* (010)-oriented Y6Rh5Pd surface (#65), 14.4 Å thick: vdW-DF3-opt2 N(E) within ~0.2 eV of EF 0.562 states/eV per atom
* (110)-oriented Cs4TlCl5 surface (#79), 15.1 Å thick: N12 conduction band minimum below the vacuum level 1.12 eV
* CaMg5Cu2 (#71): HSE06 (remark: doubtful: it includes the strain energy of another functional's geometry) ΔHf -0.06 eV atom⁻¹
* (100)-oriented LaCu3P2 surface (#12), 19.8 Å thick: HSE06 N(E) within ~0.2 eV of EF 0.205 states/eV per atom
* 2H-SnS2 (P-3m1), N substituting for S, 1 in 18: r2SCAN+D3(BJ) calculated largest eigenvalue gap in the neighborhood of the Fermi level 1.221 eV, calculated E_LUMO − E_HOMO 1.221 eV [lab value: undoped SnS2 (2H polytype, hexagonal layered, P-3m1): band gap = 2.48 eV (single crystal, 0 K, FTIR optical absorption)]
* Ga3Al5N7As (#8), Sn_Ga (site 1 of 3), substituted fraction x = 1/6: PBEsol N(E) within ~0.4 eV of EF 0.065 states/eV per atom
* rubidium hydrosulfide (#63), neutral S_i, 24-atom cell, chemical potentials of the pure elements: WC (remark: doubtful: it includes the strain energy of another functional's geometry) formation energy 0.28 eV
* BeZn3Se2S2 (#35): PET-MAD-S 1.6 (machine-learned potential) bulk modulus 71 GPa
* Zr6RuIn (R-3): r²SCAN length of lattice vector a 8.210 Å, unit-cell parameter c 8.887 Å, ρ_calc 7.328 g cm⁻³, average nearest-neighbor distance 2.766 Å, smallest interatomic separation 2.710 Å
* Sr2FePbO6 (#14), neutral Fe_Pb, 40-atom cell, chemical potentials of the pure elements: LDA (remark: not the ground state; doubtful: it includes the strain energy of another functional's geometry) formation energy -1.28 eV
* Zr3PtNi2Zn3 (#157), neutral Ni_Zr, 27-atom cell, chemical potentials of the pure elements: SOGGA (remark: doubtful: it includes the strain energy of another functional's geometry) formation energy 2.38 eV
* Cu2GaAlO4 (#44), Hg_Cu (site 2 of 3), substituted fraction x = 1/8: BLYP (remark: doubtful: it includes the strain energy of another functional's geometry) ΔE_sub 1.29 eV
* CoPt2 (P-62m), (10-10) surface, 12.6 Å film: HSE06 magnetic moment per atom 1.00 μB/atom
* (100)-oriented Li2BaGeO4 surface (#121), 13.4 Å thick: rVV10 conduction band minimum below the vacuum level 3.14 eV
* Pd8Si2S (P-1), neutral Pd vacancy (13-fold site), 33-atom cell: BLYP N(E) within ~0.4 eV of EF 0.402 states/eV per atom
* Ag2InNiF8 (#10): r2SCAN+rVV10 length of lattice vector a 5.145 Å, length of lattice vector b 6.417 Å, unit-cell parameter c 5.163 Å
* (110)-oriented Ca2Ni3O8 surface (#12), 5.0 Å thick: BEEF-vdW (remark: doubtful: it includes the strain energy of another functional's geometry) specific surface energy 0.97 J m⁻²
* WPd12 (#204), Co_Pd, substituted fraction x = 1/24: HSEsol N(E) within ~0.4 eV of EF 0.565 states/eV per atom, spin polarization near the Fermi level -4.81 %, total spin magnetic moment of the cell 3.217 Bohr magnetons, largest single-site spin moment (m_max) 2.616 Bohr magnetons
* CoPt2Cu2 (R-3m): r²SCAN magnetic moment per atom 0.47 μB/atom
* (010)-oriented double perovskite Ca2AlNbO6 surface, 8.1 Å thick: MACE-MPA-0 (machine-learned potential) specific surface energy 1.24 J m⁻²
* Pd4Au4Ag, slab cut parallel to the (100) plane, slab thickness of about 8 Å, surface indexed in the ordered cell: SCAN+rVV10 vacuum work function 5.30 eV
* SrAuSi (#187), Li_Au, substituted fraction x = 1/8: rev-vdW-DF2 N(E) within ~0.4 eV of EF 0.544 states/eV per atom
* (10-10)-oriented CaCu2Si surface (#166), 5.9 Å thick: HSE06 (remark: doubtful: it includes the strain energy of another functional's geometry) specific surface energy 1.37 J m⁻²
* Ta10Ga6C (P-31m): HSE06 N(E) within ~0.4 eV of EF 0.368 states/eV per atom
* (110)-oriented Zr3Fe2Cu surface (#123), 8.8 Å thick: r²SCAN vacuum work function 3.98 eV
* Sr5Mg4Zn (#123): BEEF-vdW calculated energy band gap 0.00 eV
* Mg2Ge2PAs3 (#5): HSE06 volume 23.9 Å³/atom
* (110)-oriented Sb3Te2Se2 surface (#12), 12.2 Å thick: r2SCAN+D3(BJ)-ATM (remark: doubtful: it includes the strain energy of another functional's geometry) specific surface energy 0.28 J m⁻²
* SrRhNiGa2 (#119), Cu_Rh, substituted fraction x = 1/5: HSE06 ΔE_sub 1.78 eV
* Nb2Mn3Pt (#166): r²SCAN length of lattice vector a 4.732 Å, unit-cell parameter c 12.82 Å
* Cs2ThCl6 (Fm-3m), (111) surface, 6.2 Å film: TASK ionization potential 7.63 eV
* MnCr2WO8 (#65): r²SCAN (remark: not the ground state) length of lattice vector a 6.353 Å, length of lattice vector b 6.458 Å, unit-cell parameter c 5.905 Å